First-principles data

| Compound | Symmetry | experiment | Method | Theoretical energy band gap [eV] |
|---|---|---|---|---|
| Ba3Cl3Sb | Pm-3m | - | DD-RSH-CAM with spin-orbit coupling | 2.14 |
| BaMn2As2 (barium manganese arsenide) | I4/mmm | band gap 0.86 eV (single crystal, infrared transmission) | HSE | 1.01 |